{"compound": "monoclinic Sn2NiCu2Au(100) surface", "space_group": "C2/m, monoclinic", "system": "slab thickness = 19.5 Å", "method": "WC", "remark": "doubtful: it includes the strain energy of another functional's geometry", "surface energy [J/m2]": 1.1}
{"compound": "monoclinic MgLiKO2(100) surface", "space_group": "C2/m, monoclinic", "system": "slab thickness = 9.3 Å", "method": "GGA-PBEsol", "electron affinity [eV]": 1.6}
{"compound": "Ba3SrTa2O9", "space_group": "P-3m1", "system": "Rb substituting for Ba (12-fold site), 11.1% Rb", "method": "GGA-PBEsol", "net spin moment of the cell [μB]": 1, "largest spin moment on one atom [μB]": 0.110}
{"compound": "V2CSn MAX phase(11-20) surface", "space_group": "P6_3/mmc, hexagonal", "system": "slab thickness = 6.2 Å", "method": "PET-MAD-S 1.6 (machine-learned potential)", "surface energy [J/m2]": 2.2}
{"compound": "CuNb2", "system": "(001)-oriented slab, around 9 angstroms thick, outermost niobium swapped out for vanadium", "method": "HISS", "calculated band gap [eV]": 0.0}
{"compound": "Nb2WCrC2", "space_group": "P4mm", "system": "neutral Nb-on-W antisite, 24-atom cell", "method": "MS1", "density of states within about 0.4 eV of the Fermi level [states/eV per atom]": 0.465}
{"compound": "trigonal ordered Al0.75Ga0.25N", "space_group": "P3m1, trigonal", "system": "neutral vacancy on the aluminum sublattice (site 3 of 3), 32-site supercell", "method": "HSE", "calculated widest gap near the Fermi level [eV]": 1.413, "calculated gap between filled and empty levels [eV]": 1.402, "net spin moment of the cell [μB]": 3, "largest spin moment on one atom [μB]": 0.566, "observed": "Al0.75Ga0.25N (alloy, P63mc): band gap = 5.2 eV (film, doped, 295 K, photoluminescence)"}
{"compound": "gallium mononitride", "system": "(110)-oriented slab, around 8 angstroms thick, outermost gallium swapped out for aluminum", "method": "DFT-LDA", "remark": "doubtful: so small a gap may close between the k-points", "calculated band gap [eV]": 0.0}
{"compound": "CaPd2GeSi", "space_group": "I4mm", "system": "(100) surface, 8.4 Å film", "method": "r2SCAN+SOC", "density of states within about 0.2 eV of the Fermi level [states/eV per atom]": 0.535}
{"compound": "monoclinic Hf2BiNaO6", "space_group": "C2/m, monoclinic", "system": "neutral vacancy on the oxygen sublattice (3-fold site), 30-site supercell", "method": "HSE", "calculated widest gap near the Fermi level [eV]": 2.450, "calculated gap between filled and empty levels [eV]": 2.450}
{"compound": "monoclinic WTi2(010) surface", "space_group": "P2_1/m, monoclinic", "system": "slab thickness = 8.9 Å", "method": "EAM (force field)", "surface energy [J/m2]": 1.7}
{"compound": "rhombohedral ZnCdMg2Te4(11-20) surface", "space_group": "R3m, rhombohedral", "system": "slab thickness = 6.7 Å", "method": "GGA-PBEsol", "surface energy [J/m2]": 0.3}
{"compound": "ZrNi2Si2", "space_group": "I4/mmm", "system": "(100) surface, 11.2 Å film", "method": "r²SCAN", "density of states within about 0.2 eV of the Fermi level [states/eV per atom]": 0.707}
{"compound": "orthorhombic Al6Rh2CoRu3", "space_group": "Cmmm, orthorhombic", "system": "neutral vacancy on the ruthenium sublattice (site 1 of 2), 36-atom simulation cell, with respect to the elemental phases", "method": "r2SCAN+rVV10", "remark": "doubtful: it includes the strain energy of another functional's geometry", "formation energy [eV]": 2.0}
{"compound": "hexagonal Al3Ni2Ce", "space_group": "P6/mmm, hexagonal", "system": "lutetium-on-cerium substitution, substituted fraction x = 1/6", "method": "MS1", "remark": "doubtful: the result may have an error that comes from the set-up or the analysis", "density of states within about 0.4 eV of the Fermi level [states/eV per atom]": 1.046}
{"compound": "tetragonal Zn2SrAs2", "space_group": "I4/mmm, tetragonal", "method": "GGA-PBEsol", "formation energy [eV/atom]": -0.6}
{"compound": "trigonal BiIn5Ag2Ni2(11-20) surface", "space_group": "P3m1, trigonal", "system": "slab thickness = 9.0 Å", "method": "HISS", "calculated band gap [eV]": 0.0}
{"compound": "monoclinic Sn6S2SeTe3", "space_group": "C2/m, monoclinic", "system": "phosphorus-on-tellurium substitution (site 2 of 2), substituted fraction x = 1/9", "method": "HSE", "remark": "doubtful: it includes the strain energy of another functional's geometry", "substitution energy [eV]": 0.7}
{"compound": "tetragonal MgSr8", "space_group": "I4/mmm, tetragonal", "method": "GGA-PBEsol", "volume [Å³/atom]": 48}
{"compound": "monoclinic Zn2Si3O8", "space_group": "C2/m, monoclinic", "system": "hydrogen-on-oxygen substitution (site 1 of 4), substituted fraction x = 1/24", "method": "HSE", "calculated widest gap near the Fermi level [eV]": 2.885, "calculated gap between filled and empty levels [eV]": 1.750, "net spin moment of the cell [μB]": 1, "largest spin moment on one atom [μB]": 0.071}
{"compound": "Zr3Ir2PdAl3", "space_group": "P-62m", "system": "(10-10) surface, 18.5 Å film", "method": "MACE-MPA-0 (machine-learned potential)", "surface energy [J/m2]": 1.9}
{"compound": "orthorhombic Mn6GdCe2Si6", "space_group": "Fmmm, orthorhombic", "method": "GGA-PBEsol", "mean distance from Ce to its 16 nearest neighbours [Å]": 3.119}
{"compound": "Ag2Ga2S3Te", "space_group": "C2", "method": "r2SCAN+rVV10", "calculated widest gap near the Fermi level [eV]": 1.299, "calculated gap between filled and empty levels [eV]": 1.299}
{"compound": "corundum-type Ti2O3", "space_group": "R-3c", "method": "PET-MAD-S 1.6 (machine-learned potential)", "volume [Å³/atom]": 10, "observed": "volume = 10.53 Å³/atom (diffraction)"}
{"compound": "orthorhombic HgCd2Se2Te", "space_group": "Imm2, orthorhombic", "method": "HSE12+SOC", "mean electron effective mass [m_e]": 0.07}
{"compound": "orthorhombic Ni2LiNa3K2O4", "space_group": "C222, orthorhombic", "method": "HSE", "largest spin moment on one atom [μB]": 0.920, "energy of mixing from KNa2NiO2 and KLi2NiO2 in the I4/mmm structure [meV/atom]": 11.40}
{"compound": "tetragonal AgPd3Hf2(110) surface", "space_group": "P4mm, tetragonal", "system": "slab thickness = 4.8 Å", "method": "r²SCAN", "density of states within about 0.2 eV of the Fermi level [states/eV per atom]": 0.603}
{"compound": "ordered Sr0.5Ca0.5Ga", "system": "(010)-oriented slab, about 8 Å thick, orientation given in the ordered crystal's axes, with barium in place of the outermost calcium", "method": "GGA-PBEsol", "density of states within about 0.2 eV of the Fermi level [states/eV per atom]": 0.823}
{"compound": "tetragonal RhIr9Nb2", "space_group": "P4/mmm, tetragonal", "system": "gold-on-iridium substitution (site 2 of 4), 2.78% Au substitution", "method": "GGA-PBEsol", "density of states within about 0.4 eV of the Fermi level [states/eV per atom]": 0.798}
{"compound": "monoclinic Pd2PtRu3Si3", "space_group": "Pm, monoclinic", "system": "neutral silicon on the palladium site (3-fold site), 36-atom simulation cell, with respect to the elemental phases", "method": "HSE", "remark": "doubtful: it includes the strain energy of another functional's geometry", "formation energy [eV]": -0.3}
{"compound": "rhombohedral Pt3Sr", "space_group": "R-3m, rhombohedral", "system": "neutral vacancy on the platinum sublattice (site 1 of 3), 36-site supercell", "method": "HSE03", "density of states within about 0.4 eV of the Fermi level [states/eV per atom]": 0.490}
{"compound": "ZrAuZn2", "space_group": "F-43m", "system": "Al substituting for Zn (next to 4 Au and 4 Zn), 1 in 16", "method": "MACE-MPA-0 (machine-learned potential)", "substitution energy [eV]": -0.1}